Calculated properties

compound & symmetry & system & theory & remark & average volume per atom [Å^3/atom] & measured \\
\hline
lacunar spinel GaNb$_{4}$S$_{8}$ & - & - & r2SCAN meta-GGA & - & 19.4 & volume 19.14 Å³/atom (293 K, diffraction) \\
Pb0.486Sn0.514Te & Fm-3m & random alloy & r2SCAN+rVV10 & - & 33.0 & - \\
(Cu$_{x}$In$_{1-x}$)$_{2}$O (x = 0.75) & Pn$\bar{3}$m, No. 224 & configurationally random alloy & r2SCAN meta-GGA & The cell didn't keep the structure that is given, since its atoms moved up to 1.4 Å from their sites, so its values are those of a distorted form & 14.6 & - \\
Sc0.875Bi0.125VO4 & I41/amd & random alloy & r2SCAN meta-GGA & - & 12.0 & - \\
BaLaRh & R-3m & - & r2SCAN+rVV10 & - & 36.8 & - \\
BaZr$_{x}$Ti$_{1-x}$O$_{3}$ (x = 0.476) & Pm$\bar{3}$m, No. 221 & configurationally random alloy & r2SCAN meta-GGA & - & 13.8 & - \\
Sc2Te1.5S1.5 & Fddd & random alloy & r2SCAN+rVV10 & - & 25.2 & - \\
ZnO$_{1-x}$S$_{x}$ (x = 0.077) & F$\bar{4}$3m, No. 216 & configurationally random alloy & r2SCAN meta-GGA & - & 12.3 & - \\
Zr$_{5}$Si$_{2.25}$Pt$_{0.75}$ & P6$_{3}$/mcm, No. 193 & configurationally random alloy & r2SCAN meta-GGA & - & 19.5 & - \\
Tl2SnIBrCl2 & I4mm & - & r2SCAN+rVV10 & - & 35.7 & - \\
GeSb$_{2}$Te$_{4}$ & R3m, No. 160 & - & r2SCAN+rVV10 & - & 31.5 & - \\
Y$_{2}$Mo$_{1.75}$Ti$_{0.25}$O$_{7}$ & I4$_{1}$/a, No. 88 & configurationally random alloy & r2SCAN+U & - & 12.3 & - \\